Calculated properties

compound  space group  functional  superconducting transition temperature from anisotropic Eliashberg theory with the r2SCAN functional [K]  measured
PdTe2  No. 58  anisotropic Eliashberg theory in r²SCAN  1.4  PdTe2 (P-3m1): superconducting temperature 1.7 K
Zr8ON7  No. 225  anisotropic Eliashberg theory in r²SCAN  12.8  -
ScTc2  No. 227  anisotropic Eliashberg theory in r²SCAN  14.0  ScTc2 (P63/mmc): superconducting temperature 10.9 K
Cr3BeSiB4  No. 44  anisotropic Eliashberg theory in r²SCAN  1.5  -